According to HSE12s, a (010) slab of orthorhombic Fe₃B (Pnma, orthorhombic) (13.0 Å film) (remark: doubtful) has a work function of 3.61 eV.

According to r2SCAN, monoclinic Ca₄PtAu (C2/c, monoclinic) has a lattice constant a of 9.355 Å, a lattice constant b of 13.48 Å, a lattice constant c of 6.688 Å, a density of 5.270 g/cm³, a mean distance to the nearest neighbour of 2.977 Å and a β of the conventional cell of 124.4 °.

At the r2SCAN level, tetragonal ordered Pd₂PtAl₀.₅In₀.₅ (I4/mmm, tetragonal) shows a formation energy of -0.54 eV per atom.

At the r2SCAN+D3(BJ)-ATM+SOC level, the (110) surface of Ru3B (Cmcm) (10.6 Å film) shows a density of states within about 0.2 eV of the Fermi level of 0.890 states/eV per atom.

According to MACE-MPA-0 (machine-learned potential), a (010) slab of orthorhombic ordered Hf₀.₂₅Ti₁.₇₅N (Imm2, orthorhombic) (10.4 Å film) has a surface energy of 2.19 J/m².

According to WC, A15 Mo₃Ge (Pm3̄n, cubic) has a density of states within about 0.4 eV of the Fermi level of 0.512 states/eV per atom.

According to r2SCAN50, V substituting for Ge in GeO2 (I4/m) (8.33% V) (remark: doubtful) has a computed widest gap near the Fermi level of 7.364 eV. As measured, undoped GeO2 (rutile, P42/mnm) has a band gap of 4.68 eV.

According to HSE06, the (100) surface of Ga4AlSb5 (I-4) (9.7 Å film) has a computed smallest direct gap of 1.215 eV. Measurements on Al0.2Ga0.8Sb (alloy, F-43m) find a band gap of 0.94 eV (300 K, cast ingot, p-type 8.6e17 to 2.8e18 cm-3, optical).

According to LDA, a (010) slab of orthorhombic MgTe (Pmmn, orthorhombic) (14.0 Å film) has an electron affinity of 3.65 eV.

At the OFR2 level, monoclinic LaYFe₂CSi₂ (Cm, monoclinic) shows a density of states within about 0.4 eV of the Fermi level of 0.510 states/eV per atom.

At the r2SCAN level, a (100) slab of tetragonal YScSb (P4/nmm, tetragonal) (6.4 Å film) shows a work function of 3.51 eV.

At the r2SCAN level, Al on the B site (AlB) in AlB2-type ZrB₂ (1 in 16) shows a lattice constant a of 3.228 Å, a lattice constant c of 3.577 Å, a mean distance from the doped site to its 3 nearest neighbours of 2.016 Å and a change in volume per atom of 4.623 %.

According to HSE06, 1T-SnSe₂ has a computed widest gap near the Fermi level of 1.329 eV and a computed gap between filled and empty levels of 1.329 eV. Experimentally, it has a band gap of 1.0 eV (1T layered hexagonal (trigonal), optical absorption).

According to r2SCAN+D3(BJ), orthorhombic ordered In₀.₅Ga₀.₅As (Cmmm, orthorhombic) (remark: doubtful: it includes the strain energy of another functional's geometry) has a formation energy of -0.31 eV per atom.

According to PET-MAD-S 1.6 (machine-learned potential), Zn on the Sn site (ZnSn) in L12 Ni₃Sn (Pm3̄m, cubic) (1 in 8) has a substitution energy of 0.16 eV.

According to r2SCAN, the (100) surface of W2RuPt (I4/mmm) (5.8 Å film) has a surface energy of 3.49 J/m².

According to r2SCAN+D4, monoclinic CdZn₂Se₃ (Cc, monoclinic) has a computed band gap of 1.55 eV.

According to PBEsol, Cr on the Mn site (CrMn) in cubic MnCo₂ (Fd3̄m, cubic) (1 in 8) has a lattice constant a of 6.532 Å, a mean distance from the doped site to its 16 nearest neighbours of 2.732 Å and a change in volume per atom of -0.038 %.

At the PBEsol level, Pt on the Ir site (PtIr) in tetragonal Ti₄IrAu (P4/mmm, tetragonal) (1 in 4) shows a substitution energy of 0.12 eV.

At the DD-r2SCANH level, a neutral vacant Ge site (VGe) in rhombohedral ordered AgSn₀.₅Ge₀.₅Br₃ (R3, rhombohedral) (40-atom cell) shows a computed widest gap near the Fermi level of 1.887 eV.

At the HSE06 level, a (110) slab of cubic WCr (Pm3̄m, cubic) (8.5 Å film) (remark: doubtful: it includes the strain energy of another functional's geometry) shows a surface energy of 3.91 J/m².

According to HSE06, Si substituting for P in LiBaPO4 (Cc) (1 in 6) has a substitution energy of 2.32 eV.

At the PET-OMat-S (machine-learned potential) level, Sn on the W site (SnW) in hP12-WB₂ (P6₃/mmc, hexagonal) (1 in 16) shows a substitution energy of 5.43 eV.

At the r2SCAN level, WMoGeSi3 (Cmcm) shows a lattice constant a of 4.575 Å, a lattice constant b of 7.898 Å and a lattice constant c of 9.163 Å.

According to PBEsol, a (110) slab of tetragonal Sc₅AuCu₄ (P4/mmm, tetragonal) (9.2 Å film) has a density of states within about 0.2 eV of the Fermi level of 0.964 states/eV per atom.

At the PBEsol level, a neutral O vacancy (next to 1 Ag, 1 Ni and 2 Pt) in AgNiPtO4 (Imma) (28-atom cell) shows a density of states within about 0.4 eV of the Fermi level of 0.294 states/eV per atom, a spin polarisation near the Fermi level of 30.70 %, a net spin moment of the cell of 3.806 μB and a largest spin moment on one atom of 0.788 μB.

According to PBEsol, a (010) slab of monoclinic Co₂Pt₄CuAl (Cm, monoclinic) (6.8 Å film) has a surface energy of 2.17 J/m².

According to mBEEF, Sr2Cu2SbAs (Imma) (remark: doubtful: it includes the strain energy of another functional's geometry) has a formation energy of -0.72 eV per atom.

According to r2SCAN+rVV10, F on the O site (FO) (site 1 of 3) in monoclinic RuO₂ (C2/m, monoclinic) (1 in 24) has a density of states within about 0.4 eV of the Fermi level of 0.599 states/eV per atom.

At the r2SCAN+SOC level, the (100) surface of Au2Ag3 (Fdd2) (9.7 Å film) shows a work function of 4.72 eV.

According to PBEsol, a (001) film of HfGe (about 10 Å thick) has a lattice constant a of 3.717 Å, a lattice constant b of 9.973 Å, a mean distance to the nearest neighbour of 2.630 Å and a height between the outermost atoms of 7.993 Å.

At the LAK level, a neutral Ni-on-Zn antisite in Ni2ZnAl2 (P4/mbm) (30-atom cell) shows a density of states within about 0.4 eV of the Fermi level of 0.318 states/eV per atom.